First-principles data

DFT (r2SCAN) predicts that hexagonal HfTa3 (P-6m2, no. 187) has a calculated band gap of 0.0 eV.
hybrid DFT (HSE06) gives trigonal ScIn2N3 (P3m1, no. 156) a calculated band gap of 1.7 eV.
DFT-PBE predicts that a two-dimensional structure of TaWS4 (+1.5% in-plane uniaxial strain perpendicular to the shortest lattice vector, other dimensions fixed) has a calculated band gap of 0.0 eV.
GFN1-xTB (tight binding) predicts that orthorhombic ordered W0.25Mo0.75S2 (Pmm2, no. 25) ((010) in-plane biaxial strain of -2.4%) (remark: doubtful: it relaxed to a cell whose proportions differ from the given one's by over 8%) has a calculated band gap of 1.5 eV.
PW91 predicts that trigonal TaNbVN3 (P3m1, no. 156) (-1% strain applied along the [1-100] axis) has a calculated band gap of 0.0 eV.
DFT-PBE gives rhombohedral Cd3Hg2Zn2Te7 (R3m, no. 160) ((0001) in-plane biaxial strain of +2.25%) (remark: doubtful: the gap is so narrow that the bands may be crossed or inverted) a calculated band gap of 0.1 eV.
hybrid DFT (HSE06) predicts that Pb2HfTiO6 (Pmm2) has a calculated band gap of 3.6 eV.
optB88-vdW predicts that monoclinic Pt3Se2Te4 (C2/m, no. 12) (ordered C2/m structure with 39% unlike-atom pairs) has a calculated band gap of 0.0 eV.
HSE06@PBE gives monoclinic Ba2LaRuO6 (C2/m, no. 12) (pressurized to 5 GPa) a calculated band gap of 2.1 eV.
DFT-PBEsol predicts that trigonal ordered Sc0.5In0.5N (P3m1, no. 156) has a calculated band gap of 1.4 eV.
DFT-PBE predicts that GaScN2 (P3m1) has a calculated band gap of 2.0 eV.
r²SCANh gives rhombohedral ordered Mg0.5Cd0.5Te (R3m, no. 160) a calculated band gap of 2.4 eV.
DFT-PBE predicts that monoclinic ordered Ba1.5Sr0.5OI2 (Cm, no. 8) (-2.4% strain applied along the [010] axis) has a calculated band gap of 3.2 eV.
HSE06@PBE predicts that a sheet of Pb2SSe has a calculated band gap of 1.9 eV.
GFN1-xTB (tight binding) gives trigonal ordered W0.25Mo0.75SSe (P3m1, no. 156) ((0001) in-plane biaxial strain of -1%) (remark: doubtful: it relaxed to a cell whose proportions differ from the given one's by over 8%) a calculated band gap of 0.9 eV.
DFT-PBEsol gives CdZn5S3Se3 (Cm) (-1% biaxial strain in the (001) plane) a calculated band gap of 1.4 eV.
HSEsol gives trigonal HfZr2O6 (P-3m1, no. 164) a calculated band gap of 4.9 eV.
DFT-PBEsol predicts that zinc-blende ZnS (F-43m) has a calculated band gap of 2.1 eV. In the lab, it shows a band gap of 3.68 eV (zinc blende, direct, bulk).
RPBE gives orthorhombic BaPbHf2O6 (Pmm2, no. 25) a calculated band gap of 3.7 eV.
optB88-vdW predicts that TaNb3VN5 (R3m) (at 8 GPa) has a calculated band gap of 0.0 eV.
HSE06@PBE gives orthorhombic In3B5N8 (Pmm2, no. 25) a calculated band gap of 1.5 eV.
WC gives HfTiN2 (C2/m) a calculated band gap of 0.0 eV.
HSE06@PBE predicts that orthorhombic MgZn2O3 (Imm2, no. 44) has a calculated band gap of 3.3 eV. Experimentally, MgZn2O3 (alloy, P63mc) has a band gap of 3.99 eV (film, optical transmission).
DFT (LDA) predicts that orthorhombic Au2O3 (Fdd2, no. 43) has a calculated band gap of 0.8 eV.